- Ag4AlGa3Se4Te4 (C2): PBE (remark: doubtful: it includes the strain energy of another functional's geometry) enthalpy of mixing ΔH$_{mix}$ from the I212121 end members AgAlSeTe and AgGaSeTe 0.733 meV/atom
- Hg6S3Se2Te (P3m1): PBEsol+D3(BJ) theoretical energy gap between occupied and unoccupied states 0.000 eV
- trigonal Ga$_{2}$CO (No. 156): PBE c$_{33}$ 199.2 GPa, c$_{44}$ 60.45 GPa, polycrystalline Poisson's ratio ν (Hill average) 0.303, longitudinal wave velocity of the polycrystalline aggregate 6.149 km s⁻¹, v$_{t}$ (polycrystal) 3.268 km s⁻¹, Debye temperature from elastic wave velocities 464.5 K
- tetragonal Cd$_{2}$ZnS$_{2}$Se(100) (No. 119), 8.1-Å-thick slab: PBEsol+D3 theoretical lowest direct band-gap energy E$_{dir}$ 1.742 eV
- SrS, (001) film, thickness ≈ 12 Å: revPBE electron affinity (EA) 1.77 eV
- tetragonal AlCu(110) (No. 123), 15.8-Å-thick slab: PBE E$_{vac}$ − E$_{F}$ 4.50 eV
- CdI2-type GeI$_{2}$ (No. 164), sheet, thickness of 2 layers: LDA ionisation energy 6.18 eV
- Au (Fm-3m): EAM (force field) VRH shear modulus G 27.53 GPa, Hill Young's modulus E$_{H}$ 78.30 GPa, c$_{11}$ 186.5 GPa, c$_{12}$ 157.5 GPa, c$_{44}$ 42.21 GPa, frequency of the highest optical mode at Γ in the computed cell 121.1 cm-1; vs observed: shear modulus = 27.6 GPa, Young's modulus = 78 GPa (isotropic), C11 = 192.3 GPa (fcc, 300 K), C12 = 163.1 GPa (single crystal, 300 K, adiabatic), C44 = 42.4 GPa (fcc, single crystal, 300 K)